DFT results

| formula | symmetry | case | functional | remark | result | measured |
|---|---|---|---|---|---|---|
| orthorhombic NiIrSi2 | Pmm2, orthorhombic | - | PBE | - | electronic DOS in a window of about ±0.4 eV centered on the Fermi energy 0.313 states/eV per atom | - |
| rhombohedral Zn4MgSe3Te2 | R3m, rhombohedral | - | SevenNet-l3i5 (machine-learned potential) | without LO-TO splitting | highest Γ-point phonon frequency 269 1/cm | - |
| rhombohedral Mg2PBr | R3m, rhombohedral | using the Mg2PI cell parameters | PBE+D3(BJ) | - | Voigt–Reuss–Hill shear modulus 7.52 GPa; polycrystalline Young's modulus (Hill) 18.62 GPa; elastic stiffness coefficient c11 58.01 GPa; elastic stiffness coefficient c12 29.99 GPa; elastic stiffness coefficient c13 1.83 GPa | - |
| trigonal Al2NP | P3m1, trigonal | - | PBE+D3(BJ) | - | V/N 13.5 Å^3/atom | - |
| monoclinic Zn3Mg2O5 | Cm, monoclinic | - | MACE-MPA-0 (machine-learned potential) | - | V/N 12.3 Å^3/atom | - |
| orthorhombic La2Cl3I3 | Amm2, orthorhombic | uniaxial [100] strain of +1.5% | PBE+D3(BJ) | - | elastic strain energy 0.908 meV/atom; uniaxial tensile stress (negative in compression) 0.593 GPa | - |
| PbF2 | - | isolated sheet | PBE | - | lowest q = 0 optical phonon frequency ν_opt (minus sign if imaginary) 85.46 1/cm | - |
| β-GaS | P63/mmc | - | PBE+D3(BJ) | - | V/N 21.4 Å^3/atom | volume 21.57 Å³/atom (diffraction) |
| trigonal AlGaN2 | P3m1, trigonal | - | HSE06@PBE | - | theoretical band gap E_g 4.21 eV | - |
| trigonal Bi2Mg2Ca | P-3m1, trigonal | under biaxial strain of -0.5% in the (0001) plane | PBE | - | hole effective mass (harmonic mean over directions) 0.111 m0 | unstrained Bi2Mg2Ca (P-3m1): hole mass 0.46 m_e (single crystal, density-of-states mass from room-temperature Seebeck and Hall data) |
| InGaSe2 | R3m | - | HSE06@PBE | - | theoretical minimum direct energy gap 0.947 eV | - |
| trigonal CoRh | P-3m1, trigonal | - | PBEsol | doubtful: it includes the strain energy of another functional's geometry | heat of formation 0.08 eV per atom | - |
| Rb2Cr2O7 | C2/c | +3% uniaxial strain along [010], other dimensions held | LDA | - | elastic strain energy 1.379 meV/atom; uniaxial tensile stress (negative in compression) 1.220 GPa | - |
| orthorhombic GaAlAg2Se4 | Aem2, orthorhombic | - | PBE+D3(BJ) | doubtful: it includes the strain energy of another functional's geometry | relative energy vs. I-4 ordering 51.28 meV/atom | - |
| trigonal VTiS2Te2 | P3m1, trigonal | - | PBE+D3(BJ) | - | electronic DOS in a window of about ±0.2 eV centered on the Fermi energy 0.566 states/eV per atom; spin polarization near the Fermi level -33.48 %; largest local magnetic moment (spin contribution) 0.516 μ_B | - |
| orthorhombic MoNb3O8 | Cmmm, orthorhombic | under biaxial strain of -3% in the (100) plane | r²SCAN | - | longest center-to-vertex distance in the Nb coordination polyhedron 2.105 Å; lattice strain Δd/d_0 of the (100) planes 1.332 % | - |
| C15 NbCo2 | Fd-3m | -3% biaxial strain in the (001) plane | PBE | - | electronic DOS in a window of about ±0.2 eV centered on the Fermi energy 1.573 states/eV per atom; largest local magnetic moment (spin contribution) 0.003 μ_B; avg. in-plane stress (+ = tension) -12.39 GPa | - |
| orthorhombic ZrSi2O6 | C222, orthorhombic | under biaxial strain of +1.2% in the (001) plane | r²SCAN | - | V/N 17.2 Å^3/atom | - |
| hexagonal Co6NbGe4Si2 | P-6m2, hexagonal | - | r²SCAN | - | theoretical density 8.270 g/cm³; nearest-neighbor distance averaged over all atoms 2.387 Å; lattice constant a 4.933 Å; unit-cell edge length c 7.557 Å; mean Nb-site bond distance (CN = 20) 2.971 Å | - |
| tetragonal NbTiBa2O6 | P4/mmm, tetragonal | - | SCAN | - | electronic DOS in a window of about ±0.2 eV centered on the Fermi energy 0.206 states/eV per atom | - |
| monoclinic B2NP | C2/m, monoclinic | - | rev-vdW-DF2 | - | electron band mass 0.24 m0 | - |
| tetragonal PbLiAs | P4_2/mmc, tetragonal | - | PBEsol | without LO-TO splitting | highest Γ-point phonon frequency 531 1/cm | - |
| L12 Zn3Ti | - | - | SevenNet-l3i5 (machine-learned potential) | - | V/N 15.1 Å^3/atom | volume 15.20 Å³/atom (diffraction) |
| tetragonal MnS | I-4m2, tetragonal | - | PBEsol | - | largest local magnetic moment (spin contribution) 3.642 μ_B | MnS (α, Fm-3m): ordered moment 5 μB (for Mn, low temperature, neutron diffraction) |
| tetragonal GaScCdC2 | P-4m2, tetragonal | - | PBEsol | - | heat of formation 0.86 eV per atom | - |
| orthorhombic TiBaO3 | - | - | PBEsol | - | longest center-to-vertex distance in the Ti coordination polyhedron 2.167 Å | - |
| trigonal MgBaNa2P2O8 | P-3, trigonal | under biaxial strain of -0.75% in the (0001) plane | PBE | - | elastic strain energy 1.004 meV/atom; avg. in-plane stress (+ = tension) -1.454 GPa | - |
| CuPt-ordered GaInSb2 | - | under 3 GPa pressure | PBE | - | lattice constant a 4.438 Å; unit-cell edge length c 21.80 Å; theoretical density 5.735 g/cm³; nearest-neighbor distance averaged over all atoms 2.679 Å; minimum distance from Ga to its nearest neighbors 2.635 Å; longest center-to-vertex distance in the Ga coordination polyhedron 2.687 Å | - |
| SnSSe | - | isolated sheet | PBE | - | ionization potential (IP) 6.00 eV | - |
| monoclinic Al4P3As | Cm, monoclinic | - | RPBE | - | hole effective mass (harmonic mean over directions) 0.309 m0 | - |
| cubic Al2PdLi | Fm-3m, cubic | under 5 GPa pressure | r²SCAN | - | K_0 136 GPa | - |
| PtS2 | - | isolated sheet | PBEsol | without LO-TO splitting | highest Γ-point phonon frequency 336 1/cm | - |